Q: What does BLYP give for cubic rubidium hexaiodostannate?
A: The E_f is -0.92 eV per atom.

Q: What does MACE-MPA-0 (machine-learned potential) give for ε-SnAg3 in #59?
A: The E_f is -0.02 eV per atom.
As measured, SnAg3 (Pmmn) has a formation enthalpy of -18.76 kJ/mol, or -0.04862 eV/atom (298.15 K, solid-state EMF at 327-427 K).

Q: What does PBE give for CoCuGa3 in P3m1?
A: The E_f is -0.22 eV per atom.

Task: estimate the PBE result for Sn5GeSi2 in Cm.
Answer: E_f 0.11 eV per atom

Task: estimate the PET-OMat-S (machine-learned potential) result for β-NaFeO2-type zinc germanium nitride.
Answer: E_f -0.25 eV per atom

Q: What does PET-OMat-S (machine-learned potential) give for NiCoIr10Mg4B4 in #83?
A: The E_f is -0.38 eV per atom.

Q: What does PBE+D3(BJ) give for a sheet of Mg2ZnCl6 in C2/m (1 layer)?
A: The E_f is -1.70 eV per atom.

Q: What does r2SCAN give for WCrSi4 in C2/m?
A: The E_f is -0.26 eV per atom.

Q: What does PBE give for Zn2CdO3 in #44?
A: The E_f is -1.26 eV per atom.

Q: What does PW91 give for In2Au3Ag3 in #25 (remark: doubtful: it includes the strain energy of another functional's geometry)?
A: The E_f is 0.01 eV per atom.

Task: estimate the PW91 result for MoBaP2O8 in #12.
Answer: E_f -2.36 eV per atom

Task: estimate the PBEsol result for ordered Sn0.375Ge0.125Si0.5C in #160.
Answer: E_f 0.32 eV per atom

Task: estimate the rev-vdW-DF2 result for GaAl2In9Se12 in #157 (remark: doubtful: it includes the strain energy of another functional's geometry).
Answer: E_f -0.51 eV per atom

Task: estimate the LDA result for NbTiO4 in #44 (remark: doubtful: it includes the strain energy of another functional's geometry).
Answer: E_f -3.05 eV per atom

Task: estimate the LDA result for ordered In0.5Ga0.5Se0.5Te0.5 in #156.
Answer: E_f -0.39 eV per atom

Task: estimate the PBE result for AlScIn4N6 in #8.
Answer: E_f -0.38 eV per atom